Computed values

crystal & symmetry & theory & cell volume per atom [Å3/atom] & lab value \\
\hline
Co2La & P6/mmm, no. 191 & CHGNet 0.3.0 (machine-learned potential) & 18.7 & - \\
PtNbS3Se & Pm, no. 6 & BEEF-vdW & 21.5 & - \\
Fe2PdAl2B2 & Cmmm & r2SCAN meta-GGA & 10.5 & - \\
ordered BaIn0.75Ga0.25Bi & P3m1, no. 156 & DFT (PBEsol) & 35.2 & - \\
Cs3RbNa2As2 & P3m1 & DFT (PBEsol) & 37.8 & - \\
Ni2LaMgSi2 & P-3m1, no. 164 & DFT (PBEsol) & 16.6 & - \\
CaY2O4 & Cmcm & MACE-MPA-0 (machine-learned potential) & 14.5 & - \\
Cd3MnMg4S4Te4 & Cm, no. 8 & HSE06 hybrid DFT & 28.5 & - \\
CdNaCsO2 & C2/c, no. 15 & r2SCAN meta-GGA & 19.0 & - \\
Cu6PtPdCd3Mg & R3m, no. 160 & r2SCAN meta-GGA & 15.0 & - \\
ZrHf2Cu6As6 & P-31m, no. 162 & PET-OMAD-S (machine-learned potential) & 16.6 & - \\
In4Sn4Bi3Sb & P-43m & r2SCAN meta-GGA & 33.3 & - \\
InAl2Ga6Ag3La3 & F222, no. 22 & DFT (PBEsol) & 20.3 & - \\
Co3Rh2Ru2 & R3m, no. 160 & PET-OMat-S (machine-learned potential) & 12.9 & - \\
TeSe5 & C2 & DFT (PBEsol) & 25.2 & - \\
In4PAsBiSb & Pm, no. 6 & r2SCAN meta-GGA & 31.7 & - \\
LaCuAlSi2 & I-4m2 & r2SCAN meta-GGA & 18.1 & - \\
black P & Cmce, no. 64 & r2SCAN+rVV10 & 19.7 & volume = 19.03 Å³/atom (293 K, diffraction) \\
Gd2S3-type Sc2O3 & Pnma & r2SCAN+rVV10 & 10.2 & Sc2O3 (Ia-3): volume = 11.92 Å³/atom (diffraction) \\
In2SrBa2As4 & C2/m, no. 12 & r2SCAN meta-GGA & 30.4 & - \\
PdRa2O3 & Immm, no. 71 & PET-MAD-S 1.6 (machine-learned potential) & 18.6 & - \\
Al4Co6RhAg5 & Fmm2, no. 42 & DFT (PBEsol) & 13.4 & - \\
InAu2SbO4 & P2/m, no. 10 & SevenNet-0 (machine-learned potential) & 16.3 & - \\
Cu3Li & R-3m, no. 166 & r2SCAN meta-GGA & 11.5 & - \\
Ga11ScGe6O30 & P1, no. 1 & MACE-MPA-0 (machine-learned potential) & 11.6 & - \\
B5P2AsBi2 & P1, no. 1 & HSE06 hybrid DFT & 14.9 & - \\
PtS & P42/m & GFN1-xTB (tight binding) & 17.8 & PtS (P42/mmc): volume = 18.36 Å³/atom (diffraction) \\
Co2La2O5 & C2/c, no. 15 & DFT (PBEsol) & 12.1 & - \\
ordered Sr3Al1.5Ga0.5As4 & P1, no. 1 & PET-OMAD-S+D3(BJ) (machine-learned potential) & 25.2 & - \\
V2KCl6 & P-31m, no. 162 & SevenNet-0 (machine-learned potential) & 27.7 & - \\
pyrite-type MgTe2 & - & r2SCAN meta-GGA & 29.6 & volume = 28.89 Å³/atom (diffraction) \\
Au4CoFe & Pm, no. 6 & r2SCAN meta-GGA & 16.0 & - \\